We ran GGA-PBE on Pt and found that its density of states N(E) averaged over approximately EF ± 0.2 eV is 1.901 states/eV per atom, its mean Fermi velocity ⟨vF⟩ is 4.075 10⁵ m/s, its modulus of rigidity (Hill average) is 56.44 GPa, its Young's modulus (Voigt–Reuss–Hill average) is 157.5 GPa, its elastic tensor component C11 is 310.6 GPa and its elastic tensor component C12 is 220.0 GPa. In experiments on it, the shear modulus is 64 GPa (approximate, sample dependent), the Young's modulus is 168 GPa (293 K), the C11 is 347 GPa (cubic, single crystal, 298 K) and the C12 is 254 GPa (extrapolated to 0 K).
We ran GGA-PBE on In₃Li (space group Pm3̄m) (using the YIn₃ cell parameters) (remark: doubtful) and found that its density of states N(E) averaged over approximately EF ± 0.2 eV is 0.497 states/eV per atom and its mean Fermi velocity ⟨vF⟩ is 10.11 10⁵ m/s.
We ran r²SCAN on RuBi₂PbO₆ (space group Pmm2) (under 12 GPa pressure) and found that its density of states N(E) averaged over approximately EF ± 0.2 eV is 0.266 states/eV per atom.
We ran GGA-PBE on Zr5Al2C3 (space group R-3m) and found that its density of states N(E) averaged over approximately EF ± 0.2 eV is 0.304 states/eV per atom.
When hcp Tc (space group P6₃/mmc) (under 20 GPa pressure) is calculated with GGA-PBEsol, the density of states N(E) averaged over approximately EF ± 0.2 eV is 0.930 states/eV per atom, the mean Fermi velocity ⟨vF⟩ is 5.800 10⁵ m/s and the melting point is 3272 K. Experiment gives Tc (hcp, P63/mmc) at ambient pressure a melting point of 2445 K.
We ran r²SCAN on full-Heusler MnCo₂Si and found that its density of states N(E) averaged over approximately EF ± 0.2 eV is 0.275 states/eV per atom, its mean Fermi velocity ⟨vF⟩ is 5.736 10⁵ m/s, its spin polarisation of the electronic states near the Fermi level is 99.83 % and its maximum atom-resolved spin moment is 3.043 μB. In experiments on it, the ordered moment is 3.57 μB (Heusler, for Mn).
We ran WC on FeRhGe (space group P-62m) and found that its density of states N(E) averaged over approximately EF ± 0.2 eV is 0.692 states/eV per atom, its spin polarisation of the electronic states near the Fermi level is -65.14 % and its maximum atom-resolved spin moment is 2.830 μB.
We ran GGA-PBEsol on ZnHgMg₂S₄ (space group P4mm) and found that its density of states N(E) averaged over approximately EF ± 0.2 eV is 0.085 states/eV per atom.
When L12 Pt3Sn (space group Pm-3m) (-2.25% biaxial strain in the (110) plane) is calculated with GGA-PBEsol, the density of states N(E) averaged over approximately EF ± 0.2 eV is 0.304 states/eV per atom, the mean Fermi velocity ⟨vF⟩ is 3.181 10⁵ m/s, the E(ε) − E(0) is 14.71 meV atom⁻¹ and the ⟨σ∥⟩ (tension positive) is -6.320 GPa.
When NiGeC (space group F4̄3m) is calculated with GGA-PBEsol, the density of states N(E) averaged over approximately EF ± 0.2 eV is 0.380 states/eV per atom and the mean Fermi velocity ⟨vF⟩ is 5.539 10⁵ m/s.
When B2 CuTi is calculated with GGA-PBEsol, the density of states N(E) averaged over approximately EF ± 0.2 eV is 0.929 states/eV per atom, the mean Fermi velocity ⟨vF⟩ is 2.802 10⁵ m/s, the spin polarisation of the electronic states near the Fermi level is -4.05 % and the maximum atom-resolved spin moment is 0.557 μB.
We ran BLYP on CrNb₂Se₄ (space group C2/m) (+1% axial strain in the [100] direction) (remark: doubtful) and found that its density of states N(E) averaged over approximately EF ± 0.2 eV is 1.058 states/eV per atom, its E(ε) − E(0) is 0.583 meV atom⁻¹ and its stress along the uniaxial loading direction (positive for tension) is 1.009 GPa.
When CuPt-ordered Ga2AsSb (space group R3m) (-0.5% uniaxial strain along [0001]) is calculated with PBEsol+D3, the density of states N(E) averaged over approximately EF ± 0.2 eV is 0.024 states/eV per atom.
When omega-phase Ti is calculated with LDA, the density of states N(E) averaged over approximately EF ± 0.2 eV is 0.976 states/eV per atom, the mean Fermi velocity ⟨vF⟩ is 2.453 10⁵ m/s, the modulus of rigidity (Hill average) is 60.48 GPa, the Young's modulus (Voigt–Reuss–Hill average) is 156.6 GPa, the elastic tensor component C11 is 207.6 GPa and the elastic tensor component C12 is 99.17 GPa. Experimentally, it has a shear modulus of 60 GPa (polycrystal, resonant ultrasound), a Young's modulus of 152 GPa (polycrystal, resonant ultrasound), a C11 of 178.9 GPa (300 K, measured polycrystal stiffness) and a C12 of 90.2 GPa (300 K, measured polycrystal stiffness).
When AlCu₂Ir (space group R3m) (under 5 GPa pressure) is calculated with r²SCAN, the density of states N(E) averaged over approximately EF ± 0.2 eV is 0.418 states/eV per atom.
We ran WC on an ultrathin sheet of MoTaS₂Se₂ (remark: doubtful) and found that its density of states N(E) averaged over approximately EF ± 0.2 eV is 0.433 states/eV per atom.